Calculated properties

HSE06+D3(BJ) predicts that triclinic C<sub>16</sub>H<sub>10</sub>HgN<sub>4</sub>O<sub>2</sub> (P-1) has a computed minimum direct energy gap of 2.751 eV.

HSE06 gives tetragonal ordered FrNa<sub>0.5</sub>Li<sub>0.5</sub>Se (P-4m2) (-3% [100] uniaxial strain) a computed minimum direct energy gap of 2.704 eV, a median optical transition energy of 6.485 eV, a strain energy E<sub>s</sub> of 2.574 meV/atom and a uniaxial stress (+ tensile, − compressive) of -0.826 GPa.

PBEsol predicts that monoclinic ordered BaLaCuSe<sub>1.5</sub>S<sub>1.5</sub> (Pm) (under biaxial strain of +1.5% in the (001) plane) has a computed minimum direct energy gap of 0.842 eV.

HSE06 predicts that SnS (P63mc) has a computed minimum direct energy gap of 1.131 eV. Experiment gives SnS (α, orthorhombic) a smallest direct gap of 1.3 eV.

r2SCAN gives rhombohedral PtZr<sub>3</sub>S<sub>6</sub>Se<sub>2</sub> (R-3m) a computed minimum direct energy gap of 0.713 eV.

evGW0@r2SCAN predicts that monoclinic InAl<sub>5</sub>As<sub>5</sub>Sb (Cm) has a computed minimum direct energy gap of 1.990 eV.

HISS gives orthorhombic Mg<sub>3</sub>PbSe<sub>2</sub>Te<sub>2</sub> (Fmm2) a computed minimum direct energy gap of 2.617 eV and a directionally averaged hole effective mass (harmonic mean) of 0.761 m_e.

evGW@r2SCAN gives Ag2O3 (Fdd2) (+2% biaxial strain in the (100) plane) a computed minimum direct energy gap of 1.578 eV.

DD-r2SCANH gives tetragonal XeF<sub>4</sub> (I4/m) a computed minimum direct energy gap of 7.981 eV.

DD-RSH-CAM gives rhombohedral Ba<sub>2</sub>AuSe<sub>2</sub>Br (R-3m) a computed minimum direct energy gap of 4.179 eV.

evGW@r2SCAN predicts that m-ZrO<sub>2</sub> has a computed minimum direct energy gap of 5.917 eV. As measured, it has a smallest direct gap of 5.3 eV (monoclinic, electron energy loss spectroscopy).

r2SCANh gives triclinic C<sub>4</sub>H<sub>5</sub>BrN<sub>2</sub>O (P-1) (under biaxial strain of -1% in the (001) plane) a computed minimum direct energy gap of 5.010 eV.

M06 predicts that orthorhombic ordered Cs<sub>2</sub>AuAs<sub>0.5</sub>P<sub>0.5</sub> (Amm2) has a computed minimum direct energy gap of 2.141 eV.

HSE06 predicts that orthorhombic Ti<sub>2</sub>Pd<sub>2</sub>GaSb (Ama2) has a computed minimum direct energy gap of 0.891 eV.

DD-PBE0 gives NiAs-type BaO (under 8 GPa pressure) a computed minimum direct energy gap of 4.176 eV. As measured, BaO (NaCl type, Fm-3m) at ambient pressure has a smallest direct gap of 3.98 eV (single crystal, 2 K, direct gap at X point).

r2SCAN predicts that LiAuH2 (R-3m) has a computed minimum direct energy gap of 0.898 eV.